DFT results

When SiGeCl4 in Pmn21 is calculated with PET-MAD-S 1.6+D3(BJ) (machine-learned potential), the volume per atom is 28.4 Å³/atom.

We ran SevenNet-0 (machine-learned potential) on Si<sub>4</sub>CGe<sub>3</sub> in Amm2 (at 9 GPa) (remark: doubtful: it relaxed to a cell whose proportions differ from the given one's by over 8%) and found that its volume per atom is 16.9 Å³/atom.

When ordered Mg<sub>0.25</sub>Hg<sub>0.75</sub>S<sub>0.5</sub>Te<sub>0.5</sub> in R3m (+1% biaxial strain in the (0001) plane) is calculated with HSE06, the volume per atom is 30.4 Å³/atom.

Measurements on unstrained CuAlS2 (I-42d) find a volume of 18.38 Å³/atom (diffraction). We ran MACE-MPA-0+D3(BJ) (machine-learned potential) on CuAlS2 in P63/mmc (+1.2% uniaxial strain along [11-20]) and found that its volume per atom is 18.1 Å³/atom.

When K<sub>2</sub>H<sub>2</sub>Se in C2/c is calculated with PBEsol, the volume per atom is 21.8 Å³/atom.

We ran HSE06 on RhPd in P-6m2 (remark: doubtful: a missing or small moment may come from starting with too little spin, or none) and found that its volume per atom is 14.3 Å³/atom.

We ran r2SCAN on LiCuAl<sub>2</sub>Se<sub>4</sub> in I-4 and found that its volume per atom is 22.2 Å³/atom.

When MgLa<sub>2</sub>Y in P4mm is calculated with LDA, the volume per atom is 29.3 Å³/atom.